First-principles data

According to PBE+U, Na4CrFe3O8 (P-1) has a total magnetic moment per atom of 0.12 μB/atom.

At the DFT-PBE level, CdMnO2 (C2/m) shows a total magnetic moment per atom of 0.00 μB/atom.

At the DFT-r2SCAN level, LaMnSbO (P4/nmm) (lattice parameters set to LaZnSbO values) shows a total magnetic moment per atom of 1.11 μB/atom.

At the DFT-PBE level, Co5PdNi (Cm) (+2% biaxial strain in the (001) plane) shows a total magnetic moment per atom of 1.36 μB/atom.

According to DFT-HSE06, Pd2CoNiO4 (C2/m) has a total magnetic moment per atom of 0.19 μB/atom.

According to DFT (LDA), CsCl-type CoFe has a total magnetic moment per atom of 2.13 μB/atom. In the lab, it shows a saturation moment per atom of 2.5 μB (0 K).

According to DFT-r2SCAN, Fe5CoSe6 (P-3m1) (remark: doubtful: the cells may be in different spin or electronic states, so their differences needn't come from the stated change) has a total magnetic moment per atom of 1.35 μB/atom.

According to DFT (LDA), rhombohedral CrBr3 has a total magnetic moment per atom of 0.75 μB/atom. Experimentally, it has a saturation moment per atom of 0.769 μB (rhombohedral layered, single crystal, 2 K, SQUID magnetometry).

At the DFT-r2SCAN level, AgCuCoSn (F-43m) (at 2.5 GPa) (remark: doubtful) shows a total magnetic moment per atom of 0.40 μB/atom.

According to AM05, Ruddlesden–Popper Sr3Ru2O7 (I4/mmm) has a total magnetic moment per atom of 0.25 μB/atom.

At the DFT-PBEsol level, FeSe (P63/mmc) (at 3 GPa) shows a total magnetic moment per atom of 0.77 μB/atom.

At the DFT (LDA) level, MnNiTe2 (R3m) shows a total magnetic moment per atom of 0.82 μB/atom.

According to DFT-PBEsol, Li3V3NbO8 (C2/m) (-1.5% (001) biaxial strain) has a total magnetic moment per atom of 0.11 μB/atom.

According to DFT (LDA), V2PAsS6 (Cm) has a total magnetic moment per atom of 0.40 μB/atom.

According to DFT-PBEsol, Fe9PtSn2 (Cmmm) (+3.6% [100] uniaxial strain) has a total magnetic moment per atom of 1.79 μB/atom.

At the DFT-PBEsol level, CoPtNi6 (P4/mmm) shows a total magnetic moment per atom of 0.74 μB/atom.

At the revTPSS level, TiCrN2 (P4/mmm) shows a total magnetic moment per atom of 0.61 μB/atom.

At the DFT (LDA) level, fcc Co shows a total magnetic moment per atom of 1.53 μB/atom. Experiment gives Co (Fm-3m) a saturation moment per atom of 1.7 μB (fcc, approximate value).

At the DFT-HSE06 level, Cu2Sc3GaO8 (R-3m) (-1.5% (11-20) biaxial strain) shows a total magnetic moment per atom of 0.14 μB/atom.

At the PBE+U level, HfNbTi2O8 (Cmm2) (+4.5% shear strain between [100] and [001]) shows a total magnetic moment per atom of 0.00 μB/atom.

According to PBE+U, Li2Ni2BiO6 (C2221) has a total magnetic moment per atom of 0.27 μB/atom.

According to DFT-PBEsol, Tl2InVF6 (Fm-3m) has a total magnetic moment per atom of 0.20 μB/atom.

At the DFT-PBE level, Fe6Pd7In13 (R-3) shows a total magnetic moment per atom of 0.52 μB/atom.

According to DFT-r2SCAN, Mo3Co (P4/mmm) (on the lattice of Fe3Co) has a total magnetic moment per atom of 0.50 μB/atom.